Simulation summary

crystal & symmetry & theory & remark & theoretical band-gap energy [eV] & measured \\
\hline
Bi7O5F11 & C2 & hybrid DFT (HSE06) & it relaxed far from the starting structure & 5.35 & band gap = 4.05 eV (UV-vis diffuse reflectance) \\